DFT results

We ran hybrid DFT (HSE06) on GeSe₂(110) surface in I4̄2d, no. 122 (15.0 Å film) and found that its EA is 4.47 eV.

When Ge substituting for Si in Hg6Si2O7 in C2/m (1 in 4) is calculated with DFT (LDA) (remark: doubtful: it includes the strain energy of another functional's geometry), the substitution energy is 3.99 eV.

When a slab cut parallel to the (110) plane of SrMgScCd (about 8 Å thick) is calculated with MS2, the density of states within about 0.2 eV of the Fermi energy is 1.104 states/eV per atom.

We ran DFT (PBEsol) on PdPb₂(101) surface in I4/mcm, no. 140 (8.9 Å film) and found that its E_surf is 0.65 J m-2.

When BaSeO4 in Pnma is calculated with MACE-MPA-0 (machine-learned potential), the volume per atom is 16.7 Å³/atom. In the lab, it shows a volume of 15.63 Å³/atom (293 K, diffraction).

We ran DFT (PBEsol) on a substitutional Hf impurity at the vanadium site in CrVO₄-III (25% Hf) and found that its cell spin magnetic moment is 11 Bohr magnetons and its largest local spin magnetic moment μ_spin is 2.634 Bohr magnetons.

We ran DFT (PBEsol) on a neutral Hf-on-Ta antisite (site 1 of 2) in HfTa4C5 in C2/m (30-atom cell) and found that its average outward displacement of the defect's nearest neighbors is 0.029 Å and its maximum atomic displacement in the host lattice is 0.038 Å.

We ran MACE-MPA-0 (machine-learned potential) on Bi substituting for Te in WMoSe2Te2 in P-6m2 (1 in 8) (remark: doubtful: it includes the strain energy of another functional's geometry) and found that its substitution energy is 1.03 eV.